Calculated properties

KSrPO4 (Pnma)
functional: r²SCAN+rVV10
modulus of elasticity in shear: 38 GPa
Young modulus: 97 GPa

hexagonal Ho5NiPb3 (P63/mcm)
functional: DFT-r2SCAN
ΔH_f: -0.66 eV per atom

tetragonal Li2FeF6 (P42/mnm)
functional: DFT-HSE06
remark: with a line 84% as strong at 195 cm⁻¹
HSE06 frequency of the most intense IR mode: 258 cm⁻¹

tetragonal NaCd2InTe4 (I-42m), (102) surface plane
functional: DFT-r2SCAN
valence band maximum below the vacuum level: 5.47 eV

Y2Cu17 (R-3m)
functional: DFT-r2SCAN
bulk modulus B: 133 GPa

monoclinic Cd2Si2AsP3 (C2), (210) surface plane
functional: r²SCAN+rVV10
γ_surf: 0.93 J/m2

tetragonal Cu2InAlTe4 (I-4)
functional: r²SCAN+rVV10
volume per atom: 28.4 Å³/atom

monoclinic Mg4Au2In5 (P2/m)
functional: DFT-r2SCAN
average interband ε_2 from 800 to 2500 nm: 75.4
spectrally averaged (700–1350 nm) volume-normalised absorption of a small nanosphere in water: 1.48 μm² per μm³
spectrally averaged (400–700 nm) volume-normalised absorption of a small nanosphere in water: 8.2 μm² per μm³

Na3TeF (Pm-3m)
functional: phonons at Γ and the response to a field (r²SCAN+rVV10)
ε_static as supplied to AMSET: 8.8
effective polar optical phonon energy: 30 meV

tetragonal Hg2SnSiP4 (I-4)
functional: DFT-r2SCAN
λ (r2SCAN, 0.05 holes/atom): 0.345
ω_log (r2SCAN, 0.05 holes/atom): 14.4 meV
superconducting critical temperature T_c at a hole doping of 0.05 per atom (anisotropic theory, r2SCAN): 0.2 K
r2SCAN superconducting transition temperature at a doping of 0.05 holes per atom: 0.2 K

trigonal Sr3Al3NbSi2O14 (P321)
functional: DFT-r2SCAN
ΔH_f: -3.28 eV per atom

HoTi6Sn4 (R-3m)
functional: r²SCAN+rVV10
bulk modulus B: 105 GPa

tetragonal Zn2SiSe4 (I-4), temperature: 300
functional: r²SCAN+rVV10
largest principal value of the r2SCAN BTE lattice thermal conductivity tensor at 300 K: 7.95 W/(m K)
average lattice thermal conductivity κ_L at 300 K without isotope scattering (Boltzmann transport equation, r2SCAN): 7.68 W/(m K)
four-phonon scattering rate of heat-carrying phonons normalized to their total rate at 300 K (Boltzmann equation, r2SCAN functional): 6.8 %
cutoff MFP giving half of the total lattice thermal conductivity at 300 K by the BTE with the r2SCAN meta-GGA: 95.9 nm
r2SCAN phonon thermal conductivity in the a direction at 300 K from Boltzmann transport theory: 7.95 W/(m K)
b-axis lattice thermal conductivity at 300 K from the Boltzmann transport equation with r2SCAN: 7.95 W/(m K)

tetragonal Li2MgF4 (P4122)
functional: r²SCAN+rVV10
bulk modulus B: 69 GPa

ilmenite CdTiO3 (R-3)
functional: Boltzmann equation in the hybrid HSE06
wave-like tunneling fraction of κ_L at 300 K from the Boltzmann transport equation with HSE06: 8.00 %
κ_L anisotropy (max/min) at 300 K from the HSE06 phonon BTE: 1.20
κ_L along the lowest-κ_L direction (HSE06, 300 K): 4.90 W/(m K)
mean relative phonon linewidth at 300 K (BTE, HSE06): 3.20 %
HSE06-BTE ⟨κ_l⟩ at 300 K: 5.59 W/(m K)

hexagonal PrAuIn (P-62m)
functional: DFT-r2SCAN
volume per atom: 24.8 Å³/atom
observed: volume 23.93 Å³/atom (diffraction)